Calculated properties

hybrid DFT (HSE06) run on TaMn2B4 [Immm], C substitutional on B (C(B)) (3-fold site), 1 out of 20 (remark: doubtful: it includes the strain energy of another functional's geometry) finished: ΔE_sub = 2.27 eV
r2SCAN+D3(BJ) run on Hf2ZrTiSe8 [P2], two-dimensional (2D) nanosheet, number of layers: 1 finished: ΔEf = -1.40 eV per atom
hybrid DFT (HSE06) run on Ti3FeRh2 [P4/mmm], (101) surface, 5.6 Å film (remark: doubtful) finished: density of states within about 0.2 eV of the Fermi energy = 0.352 states/eV per atom
DFT (r2SCAN) run on Te [P212121] finished: calculated minimum direct band gap = 1.164 eV; vs measured: Te (P3121): band gap = 0.33 eV
hybrid DFT (HSE06) run on Ag2ZnGeS4 (110) surface [Pmn21], film 10.2 angstroms in thickness finished: ionization energy = 6.20 eV
GAM run on Zr6O11 [Pmm2], Nb substitutional on Zr (Nb(Zr)) (site 3 of 6), 16.7% Nb doping finished: net spin magnetic moment per cell = 1 Bohr magnetons, largest atomic spin magnetic moment = 0.839 Bohr magnetons
r2SCAN+D3(BJ) run on 2H-MoS2 [P63/mmc], Hf substitutional on Mo (Hf(Mo)), 12.5% Hf doping finished: cell parameter a = 3.220 Å, unit-cell parameter c = 12.19 Å, ⟨dNN⟩ (dopant site, 6-fold coordination) = 2.476 Å, relative variation of the volume per atom = 1.985 %
hybrid DFT (HSE06) run on Pt3Au (110) surface [P4/mmm], film 7.9 angstroms in thickness finished: density of states within about 0.2 eV of the Fermi energy = 0.582 states/eV per atom